First-principles data

crystal; symmetry; system; method; remark; result; experiment
BaPb3Te4; Cmmm; -; GGA-PBEsol; doubtful; "ε_∞ (isotropic average) 17.75; directionally averaged long-wavelength refractive index 4.213"; -
ZrSiC2; P63mc; -; GGA-PBEsol; doubtful; "ε_∞ (isotropic average) 14.54; directionally averaged long-wavelength refractive index 3.813"; -
CsNO3; Pmmn; -; GGA-PBEsol; -; "ε_∞ (isotropic average) 2.532; directionally averaged long-wavelength refractive index 1.591"; CsNO3 (hexagonal, P31): refractive index = 1.55
Mg3Ge2CN6; C2/m; -; GGA-PBEsol; doubtful: it relaxed to a cell whose proportions differ from the given one's by over 8%; "ε_∞ (isotropic average) 5.553; directionally averaged long-wavelength refractive index 2.357"; -
MgTlBiCl6; P312; +2.4% (11-20) biaxial strain; DFT-LDA; -; "ε_∞ (isotropic average) 3.495; directionally averaged long-wavelength refractive index 1.869"; -
ordered Mg0.25Cd0.25Hg0.5S; Pm; -; r2SCAN meta-GGA; doubtful: two programs disagree under PBEsol; "ε_∞ (isotropic average) 6.131; directionally averaged long-wavelength refractive index 2.476"; -
KNaTiF6; P312; +2% (10-10) biaxial strain; r2SCAN+D3(BJ); -; "ε_∞ (isotropic average) 1.945; directionally averaged long-wavelength refractive index 1.395"; -
ordered Mg0.25Cd0.25Zn0.5Te0.25Se0.75; Cm; -; r2SCAN+D3(BJ); -; "ε_∞ (isotropic average) 6.121; directionally averaged long-wavelength refractive index 2.474"; -
Ba2Lu2O5; P4/mmm; -; r2SCAN meta-GGA; -; "ε_∞ (isotropic average) 4.016; directionally averaged long-wavelength refractive index 2.004; optical birefringence (extraordinary minus ordinary) 0.034"; -
CaSnN2; I-42d; -; AK13; -; "ε_∞ (isotropic average) 5.354; directionally averaged long-wavelength refractive index 2.314"; -
ordered ZnTe0.75Se0.25; Amm2; -; r2SCAN+D3(BJ)-ATM; -; "ε_∞ (isotropic average) 7.066; directionally averaged long-wavelength refractive index 2.658"; -
Na2LiO3; Cm; -; r2SCAN+D3(BJ)-ATM; -; "ε_∞ (isotropic average) 2.393; directionally averaged long-wavelength refractive index 1.547"; -
MgZnBe2Se4; I-4; -; GGA-PBEsol; -; "ε_∞ (isotropic average) 6.109; directionally averaged long-wavelength refractive index 2.471; optical birefringence (extraordinary minus ordinary) -0.036"; -
LuNbO4; P4/nbm; -; r2SCAN+D3(BJ); -; "ε_∞ (isotropic average) 4.753; directionally averaged long-wavelength refractive index 2.180; optical birefringence (extraordinary minus ordinary) 0.061"; -
YNbS4; I41/a; -; r2SCAN meta-GGA; doubtful; "ε_∞ (isotropic average) 8.457; directionally averaged long-wavelength refractive index 2.908"; -
pyrite-type GeO2; -; -; GGA-PBEsol; doubtful; "ε_∞ (isotropic average) 5.713; directionally averaged long-wavelength refractive index 2.390"; "GeO2 (P42/mnm): electronic permittivity = 4.1 (in the basal plane); GeO2 (amorphous): refractive index = 1.607 (at 589 nm)"